rutile SnO2 in P42/mnm, tetragonal, uniaxial [100] strain of -1%; rigid-ion Morse (force field); volume: 12 Å3/atom [lab value: unstrained SnO2 (P42/mnm): volume 11.91 Å³/atom (diffraction)]
K2PbF6 in Fm-3m; HSE06@PBE; computed minimum direct band gap: 5.501 eV
KScHf2O6 in Amm2, orthorhombic; DFT-PBEsol; volume: 14 Å3/atom
Ti2WGe6 in C222, orthorhombic, (001) plane strained biaxially by -3%; r2SCAN+rVV10; density of electronic states g(E) within roughly 0.2 eV on either side of the Fermi level: 0.295 states/eV per atom